Cs2HgCl4 (Pnma): calculated and measured properties

Volume: calculated: rev-vdW-DF2 35.06 Å³/atom; SCAN 35.64 Å³/atom; optB86b-vdW 34.66 Å³/atom; DFT-PBEsol 35.57 Å³/atom; vdW-DF3-opt2 34.35 Å³/atom; LAK 35.8 Å³/atom; BEEF-vdW 39.88 Å³/atom; PBE0 38.6 Å³/atom; DFT (LDA) 31.8 Å³/atom; r²SCAN+rVV10 34.41 Å³/atom; r²SCAN+D4 35.72 Å³/atom; DFT-HSE06 38.69 Å³/atom; DFT-PBE 39.52 Å³/atom; rVV10 34.68 Å³/atom | expt.: 35.38 Å³/atom (diffraction); 35.14 Å³/atom (diffraction); 35.76 Å³/atom (295 K, diffraction)